revPBE predicts that hexagonal Br3 Cs1 Mn1 (P63/mmc, #194) has an elastic stiffness constant C33 of 28.5 GPa, an elastic stiffness constant C44 of 0.6 GPa and an elastic stiffness constant C66 of 4.1 GPa. Experimentally, it has a C33 of 39.3 GPa (single crystal, 298 K, ultrasonic phase comparison) and a C44 of 2.9 GPa (single crystal, 298 K, ultrasonic phase comparison).

BLYP gives tetragonal Eu1 Ge3 Ir1 (I4mm, #107) an elastic stiffness constant C33 of 123 GPa, an elastic stiffness constant C44 of 25.8 GPa and an elastic stiffness constant C66 of 31.5 GPa.

BEEF-vdW gives chalcopyrite CdGeAs2 (I-42d, #122) an elastic stiffness constant C33 of 65.7 GPa, an elastic stiffness constant C44 of 34.9 GPa and an elastic stiffness constant C66 of 32.4 GPa. In the lab, CdGeAs2 (I-42d) shows a C33 of 86.6 GPa (single crystal), a C44 of 42.1 GPa (chalcopyrite, single crystal, 290 K, ultrasonic wave velocity) and a C66 of 42.3 GPa (single crystal).

revPBE gives cubic F3 Sc1 (Pm-3m, #221) an elastic stiffness constant C33 of 215 GPa, an elastic stiffness constant C44 of 19.1 GPa and an elastic stiffness constant C66 of 19.1 GPa.

revTPSS gives hcp Os an elastic stiffness constant C33 of 912 GPa, an elastic stiffness constant C44 of 282 GPa and an elastic stiffness constant C66 of 283 GPa. In experiments on Os (P63/mmc), the C33 is 819.9 GPa (single crystal, 300 K), the C44 is 270 GPa (single crystal) and the C66 is 268 GPa (single crystal).

vdW-DF-cx predicts that orthorhombic OsB2 (Pmmn) has an elastic stiffness constant C33 of 776 GPa, an elastic stiffness constant C44 of 196 GPa and an elastic stiffness constant C66 of 192 GPa.

rVV10 predicts that sphene (CaTiSiO5) (C2/c, #15) has an elastic stiffness constant C33 of 238 GPa, an elastic stiffness constant C44 of 49.9 GPa and an elastic stiffness constant C66 of 64.1 GPa.

optB86b-vdW gives K2Zn(CN)4 (Fd-3m) an elastic stiffness constant C33 of 26.2 GPa, an elastic stiffness constant C44 of 2.9 GPa and an elastic stiffness constant C66 of 2.9 GPa.

vdW-DF2 predicts that NH4Cl (P-43m) has an elastic stiffness constant C33 of 45.0 GPa, an elastic stiffness constant C44 of 11.4 GPa and an elastic stiffness constant C66 of 11.4 GPa.

r²SCAN gives V6O13 (C2/m) an elastic stiffness constant C33 of 270 GPa, an elastic stiffness constant C44 of 63.9 GPa and an elastic stiffness constant C66 of 55.6 GPa.

revTPSS predicts that Al1 N1 has an elastic stiffness constant C33 of 358 GPa, an elastic stiffness constant C44 of 111 GPa and an elastic stiffness constant C66 of 122 GPa. In the lab, it shows a C33 of 389 GPa, a C44 of 120 GPa (wurtzite, 300 K) and a C66 of 135 GPa (wurtzite, 300 K, obtained as (C11-C12)/2).

PBE+D3 gives NaCl-type BaS an elastic stiffness constant C33 of 102 GPa, an elastic stiffness constant C44 of 17.7 GPa and an elastic stiffness constant C66 of 17.7 GPa.

PBEsol predicts that wurtzite CdS (P63mc, #186) has an elastic stiffness constant C33 of 94.4 GPa, an elastic stiffness constant C44 of 15.1 GPa and an elastic stiffness constant C66 of 16.7 GPa. As measured, it has a C33 of 93.8 GPa (hexagonal, single crystal, constant electric field), a C44 of 15.04 GPa (wurtzite) and a C66 of 16.2 GPa (hexagonal, class 6mm).

AM05 gives orthorhombic C2 Ce1 Ni1 (Amm2, #38) an elastic stiffness constant C33 of 262 GPa, an elastic stiffness constant C44 of 118 GPa and an elastic stiffness constant C66 of 70.3 GPa.

r²SCAN+D4 predicts that layered perovskite Sr2RuO4 has an elastic stiffness constant C33 of 258 GPa, an elastic stiffness constant C44 of 65.1 GPa and an elastic stiffness constant C66 of 59.0 GPa. In the lab, it shows a C33 of 257.2 GPa (tetragonal layered perovskite, single crystal, 4 K, resonant ultrasound spectroscopy), a C44 of 65.7 GPa (300 K, resonant ultrasound spectroscopy) and a C66 of 65.5 GPa (tetragonal layered perovskite, single crystal, 4 K, resonant ultrasound spectroscopy).

r²SCAN predicts that Nb2AlC MAX phase has an elastic stiffness constant C33 of 311 GPa, an elastic stiffness constant C44 of 147 GPa and an elastic stiffness constant C66 of 110 GPa.

BEEF-vdW gives IrAs3 (Im-3) an elastic stiffness constant C33 of 235 GPa, an elastic stiffness constant C44 of 77.2 GPa and an elastic stiffness constant C66 of 77.2 GPa.

r²SCAN+D4 gives perovskite KNiF3 an elastic stiffness constant C33 of 168 GPa, an elastic stiffness constant C44 of 38.7 GPa and an elastic stiffness constant C66 of 38.7 GPa.

PBE+D3 predicts that Be2C (Fm-3m) has an elastic stiffness constant C33 of 603 GPa, an elastic stiffness constant C44 of 228 GPa and an elastic stiffness constant C66 of 228 GPa.

BEEF-vdW predicts that Mo2BC (Cmcm) has an elastic stiffness constant C33 of 552 GPa, an elastic stiffness constant C44 of 172 GPa and an elastic stiffness constant C66 of 177 GPa.

HSE06+D3 predicts that half-Heusler ErPdSb has an elastic stiffness constant C33 of 182 GPa, an elastic stiffness constant C44 of 62.8 GPa and an elastic stiffness constant C66 of 62.8 GPa.

RPBE predicts that rock-salt SrO (Fm-3m, #225) has an elastic stiffness constant C33 of 138 GPa, an elastic stiffness constant C44 of 53.5 GPa and an elastic stiffness constant C66 of 53.5 GPa. In the lab, SrO (Fm-3m) shows a C44 of 58 GPa.

r²SCANh gives chalcopyrite CuAlS2 (I-42d) an elastic stiffness constant C33 of 123 GPa, an elastic stiffness constant C44 of 52.8 GPa and an elastic stiffness constant C66 of 51.9 GPa.

HSEsol predicts that alpha-MoSi2 has an elastic stiffness constant C33 of 576 GPa, an elastic stiffness constant C44 of 230 GPa and an elastic stiffness constant C66 of 219 GPa. When MoSi2 (I4/mmm) is measured, the C33 is 514.5 GPa, the C44 is 204.2 GPa and the C66 is 193.6 GPa.

PBEsol gives rutile FeF2 (P42/mnm) an elastic stiffness constant C33 of 147 GPa, an elastic stiffness constant C44 of 102 GPa and an elastic stiffness constant C66 of 35.0 GPa. Experimentally, it has a C33 of 173.2 GPa (298 K).

AM05 predicts that Cs2AgBiBr6 double perovskite has an elastic stiffness constant C33 of 34.9 GPa, an elastic stiffness constant C44 of 7.1 GPa and an elastic stiffness constant C66 of 7.1 GPa. Experimentally, it has a C44 of 10.1 GPa (single crystal, 293 K, Brillouin light scattering).

PBE+D3 gives Mg10Si3O14(OH)4 (Pnn2) an elastic stiffness constant C33 of 275 GPa, an elastic stiffness constant C44 of 87.6 GPa and an elastic stiffness constant C66 of 87.2 GPa.

LDA predicts that B2 NiAl (Pm-3m, #221) has an elastic stiffness constant C33 of 244 GPa, an elastic stiffness constant C44 of 134 GPa and an elastic stiffness constant C66 of 134 GPa. Experimentally, it has a C44 of 112 GPa (B2, single crystal, 298 K).

LDA predicts that rock-salt VN (Fm-3m, #225) has an elastic stiffness constant C33 of 734 GPa, an elastic stiffness constant C44 of 136 GPa and an elastic stiffness constant C66 of 136 GPa. In experiments on VN (Fm-3m), the C44 is 133 GPa (film, line-focus acoustic microscopy).

optB86b-vdW predicts that NiSO4·H2O (C2/c) has an elastic stiffness constant C33 of 101 GPa, an elastic stiffness constant C44 of 38.0 GPa and an elastic stiffness constant C66 of 21.5 GPa.

BEEF-vdW predicts that MnAl2O4 spinel (Fd-3m) has an elastic stiffness constant C33 of 247 GPa, an elastic stiffness constant C44 of 96.9 GPa and an elastic stiffness constant C66 of 96.9 GPa. Experimentally, it has a C44 of 124.9 GPa (single crystal, Brillouin scattering).

PBE0 predicts that tellurobismuthite (Bi2Te3) has an elastic stiffness constant C33 of 13.2 GPa, an elastic stiffness constant C44 of 5.2 GPa and an elastic stiffness constant C66 of 22.0 GPa. In experiments on Bi2Te3 (R-3m), the C33 is 47.7 GPa (280 K, ultrasound), the C44 is 27.4 GPa (at room temperature, on a single crystal) and the C66 is 23.35 GPa (single crystal, 300 K, sound velocity).